Computed values

Calculations on 4H-germanium carbide ((0001) biaxial strain, ε = -1%) with SCAN yield an electron band mass of 0.36 m₀.
Calculations on Hf2ZrS6 in C2/m, no. 12 ((001) biaxial strain, ε = -1%) with DFT-LDA (remark: doubtful) yield an electron band mass of 0.48 m₀.
Calculations on Ba2ZrTiO6 in P4/mmm (+2% biaxial strain in the (100) plane) with DFT (PBE) yield an electron band mass of 0.64 m₀.
With DFT (PBEsol), we obtain for HgAlGaS4 in P2, no. 3 (strained +3% in shear between [010] and [100]) an electron band mass of 0.21 m₀.
With DFT (PBE), we obtain for CaZn2S2Te in Imm2, no. 44 an electron band mass of 0.20 m₀.
Calculations on aluminum nitride (AlN) (strained +1.2% in shear between [0001] and [11-20]) with GLLB-SC yield an electron band mass of 0.32 m₀.
Calculations on InBAl2N4 in Pm, no. 6 with mBJ yield an electron band mass of 0.33 m₀.
With DFT-LDA, we obtain for a sheet of InS (-1.5% uniaxial strain in its plane, at right angles to a shortest lattice vector) an electron band mass of 0.23 m₀.
With DFT (PBE), we obtain for a sheet of Sb3ScSe2Te4 (on the lattice of Sb3GaSe2Te4) (remark: doubtful) an electron band mass of 0.15 m₀.
Calculations on α-iron(III) oxide in R-3c, no. 167 ((0001) biaxial strain, ε = +4.5%) with DFT (PBE) (remark: doubtful: the run may have ended in a false, metastable or unconverged electronic or spin state) yield an electron band mass of 3.77 m₀.
Calculations on Pb2SnZrO6 in P4/mmm, no. 123 with DFT (r2SCAN) yield an electron band mass of 0.30 m₀.
Calculations on a sheet of GeCrTe3 (+3.6% biaxial strain in its plane) with DFT (PBE) yield an electron band mass of 0.61 m₀.
Calculations on B4N3P in Cm (-1.5% biaxial strain in the (001) plane) with DFT (r2SCAN) yield an electron band mass of 0.43 m₀.
Calculations on InBN2 in P3m1, no. 156 with DFT-LDA yield an electron band mass of 0.21 m₀.
Calculations on Pb4S2SeTe in Pmm2, no. 25 with TASK yield an electron band mass of 0.75 m₀.
With DFT (PBE), we obtain for In2Ga3AlN6 in Cm (+2.4% biaxial strain in the (100) plane, other dimensions held) an electron band mass of 0.10 m₀.
Calculations on B6N5Sb in R32, no. 155 with DFT-LDA (remark: doubtful) yield an electron band mass of 0.93 m₀.
Calculations on ordered In0.75Ga0.25Se in P3m1, no. 156 (ε_[0001] = +1%, uniaxial) with r2SCAN+D3(BJ) yield an electron band mass of 0.12 m₀.
Calculations on ordered Hf0.75Ti0.25O2 in P-4m2, no. 115 with DFT (r2SCAN) yield an electron band mass of 1.42 m₀.
With DFT (PBE), we obtain for In2AlP2Sb in Imm2, no. 44 an electron band mass of 0.06 m₀.
Calculations on Mg2STe in Cm with DFT (PBEsol) yield an electron band mass of 0.22 m₀.
Calculations on Sr2SnTiO6 in P4/mmm, no. 123 with DFT (PBEsol) (remark: doubtful) yield an electron band mass of 0.64 m₀.
With DFT (PBE), we obtain for potassium yttrium tetrafluoride (KYF4) in R-3m, no. 166 an electron band mass of 0.56 m₀.
Calculations on In2GaAl3P6 in P-4m2 (-1% biaxial strain in the (110) plane) with DFT (PBE) (remark: doubtful) yield an electron band mass of 0.35 m₀.
Calculations on gamma-copper iodide in F-43m, no. 216 with GFN1-xTB (tight binding) yield an electron band mass of 0.16 m₀. Experimentally, it has an electron mass of 0.3 m_e (quoted handbook value).
With optB88-vdW, we obtain for CdHgBr2I2 in P-4m2, no. 115 an electron band mass of 0.25 m₀.
Calculations on AlInGa2O6 in P-3m1, no. 164 ((0001) biaxial strain, ε = +0.5%) with GLLB-SC yield an electron band mass of 0.32 m₀.
Calculations on ordered Ge1.5Si1.5N4 in Imm2, no. 44 with DFT (PBE) yield an electron band mass of 0.37 m₀.
Calculations on BaPbHf2O6 in P4/mmm, no. 123 ((001) biaxial strain, ε = +1.6%) with DFT (PBEsol) yield an electron band mass of 0.42 m₀.
Calculations on Sc2InGaO6 in R3, no. 146 (under biaxial strain of -2.25% in the (10-10) plane, other dimensions fixed) with DFT (PBE) yield an electron band mass of 0.45 m₀.
With DFT-LDA, we obtain for a 2D sheet of GeBiInS4 an electron band mass of 0.18 m₀.
With DFT-LDA, we obtain for Ca2SbF in R-3m, no. 166 an electron band mass of 0.26 m₀.